First-principles data

DFT-PBEsol gives rhombohedral BaTiO3 (biaxial ε_∥ = +3%, (0001) plane) a volume of 13.5 Å³/atom. Experiment gives unstrained BaTiO3 (R3m) a volume of 12.85 Å³/atom (diffraction).